According to GGA-PBEsol, GeNi2O4 in Fd-3m has a maximum spin magnetic moment on a single atom of 1.571 Bohr magnetons. Measurements on it find an ordered moment of 2.2 μB (spinel, for Ni, neutron diffraction). According to GGA-PBEsol, MnCoPd3Ni3 in P-4m2 (+1.5% equibiaxial strain in (100)) has a volume of 12.5 Å3/atom. At the r2SCAN meta-GGA level, Cs2GeCl6 in Fm-3m shows a density of 3.329 g/cm^3, an avg. NN distance rNN of 2.614 angstrom, a unit-cell parameter a of 10.32 angstrom and a mean Ge-site bond distance (CN = 6) of 2.316 angstrom. Experimentally, it has a density of 3.45 g/cm³ ((NH4)2PtCl6 type, single crystal) and a = 10.21 Å. At the PET-OMat-S (machine-learned potential) level, Co4B3 in C2/c (+3% [010] uniaxial strain, lateral dimensions fixed) shows an E_strained − E_unstrained of 9.044 meV per atom and a σ_uniaxial (tensile > 0) of 11.40 GPa.